{"formula": "WMoS4", "case": "two-dimensional structure", "xc": "HSE", "ionization energy [eV]": 6.21}
{"formula": "gamma-silicon nitride", "sg": "Fd-3m", "case": "+1.5% biaxial strain parallel to (001), zero out-of-plane strain", "xc": "r²SCAN", "energy relative to the unstrained cell [meV/atom]": 8.516, "mean in-plane stress, positive in tension [GPa]": 10.65}
{"formula": "lithium antimonide (Li3Sb)", "sg": "Pm-3m", "xc": "LDA", "volume [Å³ per atom]": 17.2, "experiment": "Li3Sb (Fm-3m): volume 17.75 Å³/atom (diffraction)"}
{"formula": "α-tin", "xc": "GGA-PBEsol", "density of states within about 0.2 eV of the Fermi level [states/eV per atom]": 0.054}
{"formula": "HfMoN2", "sg": "P-6", "case": "under uniaxial strain of +1% in the [0001] direction", "xc": "GGA-PBEsol", "density of states within about 0.4 eV of the Fermi level [states/eV per atom]": 0.194, "energy relative to the unstrained cell [meV/atom]": 1.844, "uniaxial stress, positive in tension [GPa]": 5.257}
{"formula": "cubic perovskite BTO", "case": "(110) in-plane biaxial strain of -1.5%", "xc": "GGA-PBEsol", "calculated band gap [eV]": 1.77, "experiment": "unstrained BaTiO3 (Pm-3m): band gap 3.41 eV (thermal gap from high-temperature equilibrium conductivity (above 600 C), conductivity minimum vs PO2)"}
{"formula": "wurtzite aluminum arsenide", "sg": "P6_3mc", "xc": "PET-OMat-S (machine-learned potential)", "shear modulus (Hill average) [GPa]": 40.38, "Young's modulus (Hill average) [GPa]": 100.9, "elastic constant C11 [GPa]": 126.3, "elastic constant C12 [GPa]": 45.24, "elastic constant C13 [GPa]": 30.14, "elastic constant C33 [GPa]": 139.3, "experiment": "AlAs (F-43m): shear modulus 44 GPa, Young's modulus 116 GPa"}
{"formula": "alpha-tin(II) pyrophosphate", "sg": "P2_1/c", "case": "(001) in-plane biaxial strain of +3%", "xc": "PBE0@PBE", "calculated band gap [eV]": 5.17}
{"formula": "InGa2Al3P6", "sg": "P31m", "xc": "PBE+D3", "volume [Å³ per atom]": 21.3}
{"formula": "PdCoSi2", "sg": "Pmc2_1", "xc": "SevenNet-l3i5 (machine-learned potential)", "lowest optical phonon at the zone centre (negative if imaginary) [cm⁻¹]": 75.89}
{"formula": "BaZrAg2Pb2", "sg": "P-62m", "case": "at 2 gigapascals", "xc": "GGA-PBE", "volume [Å³ per atom]": 25.7}
{"formula": "GeSi2N4", "sg": "R3m", "case": "-1.2% uniaxial strain along [1-100]", "xc": "GGA-PBE", "energy relative to the unstrained cell [meV/atom]": 2.318, "uniaxial stress, positive in tension [GPa]": -6.328}
{"formula": "HgV2P4O14", "sg": "P-1", "case": "-3% biaxial strain in the (010) plane", "xc": "r2SCANh", "largest spin moment on one atom [μB]": 1.845}
{"formula": "hcp nickel", "case": "(0001) in-plane biaxial strain of +1.5%", "xc": "EAM (force field)", "energy relative to the unstrained cell [meV/atom]": 5.609, "mean in-plane stress, positive in tension [GPa]": 5.278}
{"formula": "B2 HfPt", "sg": "Pm-3m", "xc": "PET-OMat-S (machine-learned potential)", "volume [Å³ per atom]": 18.4, "experiment": "volume 16.85 Å³/atom (diffraction)"}
{"formula": "CuHfTiBi3", "sg": "Pmm2", "case": "strained +4.5% in shear between [001] and [100]", "xc": "GGA-PBE", "density of states within about 0.2 eV of the Fermi level [states/eV per atom]": 0.688}
{"formula": "tetragonal perovskite PTO", "case": "under uniaxial strain of +0.8% in the [001] direction", "xc": "PET-OMat-S (machine-learned potential)", "volume [Å³ per atom]": 14.1, "experiment": "unstrained PbTiO3 (P4mm): volume 12.62 Å³/atom (298 K, diffraction)"}
{"formula": "Co4B3", "sg": "C2/c", "case": "+1% uniaxial strain along [100]", "xc": "PET-OMat-S (machine-learned potential)", "energy relative to the unstrained cell [meV/atom]": 0.845, "uniaxial stress, positive in tension [GPa]": 3.265}
{"formula": "SnSiO4", "sg": "P321", "case": "in the GeSiO4 lattice", "xc": "LDA", "hole mass (harmonic mean over directions) [m_e]": 0.756}
{"formula": "Ru2Co2PtAl5", "sg": "P4mm", "case": "under uniaxial strain of -1.2% in the [001] direction", "xc": "GGA-PBE", "magnetic moment [μB per atom]": 0.03}
{"formula": "copper aluminum telluride (CuAlTe2)", "case": "two-dimensional structure", "xc": "GGA-PBEsol", "lattice constant a [Å]": 4.044, "mean distance to the nearest neighbour [Å]": 2.651, "height between the outermost atoms [Å]": 3.428, "shortest distance from Al to its first shell of neighbours [Å]": 2.651, "longest distance from Al to its first shell of neighbours [Å]": 2.860}
{"formula": "NiAs2O6", "sg": "P-31m", "case": "(0001) in-plane biaxial strain of +1%", "xc": "LDA+U", "magnetic moment [μB per atom]": 0.22}
{"formula": "InBN2", "sg": "P-4m2", "case": "+0.5% uniaxial strain along [110]", "xc": "revPBE", "calculated band gap [eV]": 0.69}
{"formula": "gold dioxide (AuO2)", "sg": "Fmmm", "case": "initial space group Fmmm, variant 1", "xc": "optB88-vdW", "formation energy [eV per atom]": 0.27}
{"formula": "platinum diselenide (PtSe2)", "case": "two-dimensional structure, uniaxially strained in-plane by -1.2%, normal to a shortest lattice vector", "xc": "GFN1-xTB (tight binding)", "calculated band gap [eV]": 0.94}
{"formula": "ScGaAl2O6", "sg": "Cm", "xc": "r²SCAN", "electron effective mass [electron masses]": 0.41}
{"formula": "Y2GaAlN4", "sg": "Pmm2", "xc": "LDA", "hole mass (harmonic mean over directions) [m_e]": 0.509}
{"formula": "SiGe2C", "sg": "P-4m2", "case": "under uniaxial strain of +1% in the [100] direction", "xc": "GGA-PBE", "lowest optical phonon at the zone centre (negative if imaginary) [cm⁻¹]": 126.0}
{"formula": "Ge2ZrSnO6", "sg": "P4/mmm", "xc": "GGA-PBE", "lowest optical phonon at the zone centre (negative if imaginary) [cm⁻¹]": -254.5}
{"formula": "GaY2BN4", "sg": "Pm", "xc": "PET-MAD-S 1.6 (machine-learned potential)", "formation energy [eV per atom]": -1.17}
{"formula": "C15 CaRh2", "case": "at 10 gigapascals", "xc": "PET-OMat-S (machine-learned potential)", "volume [Å³ per atom]": 16.8}
{"formula": "MgSn2O5", "sg": "Cmcm", "case": "under uniaxial strain of +1% in the [010] direction", "xc": "GGA-PBEsol", "longest distance from O to its first shell of neighbours [Å]": 2.244, "mean transverse strain [%]": -0.287}